DFT results

CsO3I in R3m was studied in BLYP, where its calculated bandgap energy equals 3.37 eV. Experiment gives it a band gap of 4.2 eV (powder). Gd2Ni2Si5Ge in Amm2 was studied in hybrid DFT (HSE06), where its calculated bandgap energy equals 0.00 eV. Sn3SeS5 in P3m1 (+0.75% biaxial strain parallel to (0001)) was studied in rVV10, where its calculated minimum direct energy gap equals 0.741 eV. Within r2SCAN+rVV10, AlB2N3 in Cm (at 4 GPa) is found to have a longest B–neighbour distance in the first coordination sphere of 1.478 angstrom and a relative change in volume ΔV/V0 of -2.049 %. manganese aluminum (MnAl) in P4/mmm was studied in DFT (PBEsol), where its frequency of the lowest Γ-point optical mode (negative values denote imaginary frequencies) equals 339.3 cm⁻¹. Within SevenNet-0 (machine-learned potential), lead aluminum tantalum oxide (Pb2AlTaO6) in Fm-3m (at p = 4.5 GPa) is found to have a volume per atom of 12.1 Å³/atom. intermetallic TaW3 in Cmcm was studied in DFT (r2SCAN), where its volume per atom equals 16.3 Å³/atom. Within hybrid DFT (HSE06), intermetallic NbAuPd in Cmme is found to have a D(E) averaged from about 0.2 eV below to about 0.2 eV above EF of 0.459 states/eV per atom. Within DFT (PBEsol), intermetallic LaMgPd2Zn in I-4m2 is found to have an electron-phonon resistivity at 300 K of 18.2 μΩ cm. ordered Cd0.25Zn0.75O in P-4m2 was studied in DFT (PBEsol), where its volume per atom equals 12.8 Å³/atom. Na2AgPO4 in I-42m was studied in DFT (PBEsol), where its volume per atom equals 13.6 Å³/atom. Hf4C2SbTe in P-6m2 was studied in PET-OMat-S (machine-learned potential), where its c44 equals 103.6 GPa, its Voigt-Reuss-Hill Poisson ratio ν_VRH equals 0.264, its longitudinal acoustic velocity (polycrystalline average) equals 4.642 km/s, its shear sound speed (polycrystalline) equals 2.630 km/s and its Debye temperature from elastic wave velocities equals 334.6 K. sodium thallium silver telluride (NaTlAg2Te2) in P-3m1 (at the lattice parameters of NaTlAu2Te2) was studied in DFT (PBEsol), where its calculated minimum direct energy gap equals 0.240 eV. Within hybrid DFT (HSE06), In2Al2P3Sb in R3m is found to have a calculated bandgap energy of 1.18 eV. Within vdW-DF-cx, nickel diselenide (NiSe2) in P-3m1 is found to have a calculated bandgap energy of 0.00 eV. Within HSE06+D3, TeBr3 in Cm (at p = 1.5 GPa) is found to have a longest Br–neighbour distance in the first coordination sphere of 2.831 angstrom and a relative change in volume ΔV/V0 of -13.41 %. CdMg3STe3 in R3m was studied in hybrid DFT (HSE06), where its calculated bandgap energy equals 2.47 eV. Within r2SCAN+D3(BJ), hafnium zirconium titanium sulfide (HfZrTiS6) in Cm is found to have a minimum distance from Zr to its nearest neighbors of 2.532 angstrom and a longest Zr–neighbour distance in the first coordination sphere of 2.582 angstrom. Within DFT (r2SCAN), intermetallic Mg3Al in Fm-3m is found to have a D(E) averaged from about 0.2 eV below to about 0.2 eV above EF of 0.363 states/eV per atom and an average electron speed at the Fermi level of 11.65 10⁵ m/s. ordered Sr0.5Ca0.5Te in R3m was studied in PBEsol on HSE06 bands + spin-orbit coupling, where its mean mobility of electrons over crystal directions at 300 K equals 40.65 cm²/(V s), its electron mobility (⊥ c, 300 K) equals 46.85 cm²/(V s), its μe,∥c (300 K) equals 28.23 cm²/(V s), its directionally averaged hole mobility at 300 K equals 38.42 cm²/(V s), its hole mobility within the (001) plane at 300 K equals 34.83 cm²/(V s) and its 300 K hole mobility along the crystallographic c axis equals 45.61 cm²/(V s). Sc2SbSe in R3m (at the lattice parameters of Sc2SbTe) was studied in DFT (LDA), where its calculated bandgap energy equals 0.00 eV. Within SevenNet-l3i5 (machine-learned potential), beryllium zinc lead telluride (BeZnPbTe3) in Cc (remark: without LO-TO splitting) is found to have a top zone-centre optical mode of 363 cm⁻¹. BaPb2S3 in Immm was studied in DFT (PBEsol) (remark: doubtful), where its me* equals 0.25 m_0. Within DFT (r2SCAN), cadmium mercury zinc telluride (CdHg2Zn2Te5) in R3m is found to have a volumetric mass density of 6.534 g/cm³, a nearest-neighbor distance averaged over all atoms of 2.728 angstrom, a lattice parameter along the a axis of 4.509 angstrom, a lattice parameter c of 55.52 angstrom and a mean distance between the cadmium site and the 4 closest atoms of 2.810 angstrom.